DFT results

wurtzite magnesium oxide, under +3.38% shear between [1-100] and [11-20] | GW (G₀W₀@LDA) | computed minimum direct band gap: 5.992 eV [lab value: unstrained MgO (Fm-3m): band gap 7.8 eV]